Calculated properties

W₆Nb (Fmmm), +1% strain applied along the [001] axis / PET-OMat-S (machine-learned potential) / volume 16 Å³/atom
beta-GaSe (P63/mmc), +2.4% biaxial strain in the (0001) plane, other dimensions held / HSE / calculated band gap 1.2 eV; vs measured: unstrained GaSe (P63/mmc): band gap 2.01 eV (295 K, photoluminescence peak)
fluorite-type SnO₂ (Fm-3m) / r²SCAN (remark: doubtful) / energy relative to the P3221 structure -150.9 meV/atom
GaSc₃O₆ (R32), R32-type order, 38% pairs of dissimilar atoms / GGA-PBE / density 4.339 g/cm³ / mean distance to the nearest neighbour 2.035 Å / lattice constant a 5.293 Å / lattice constant c 28.45 Å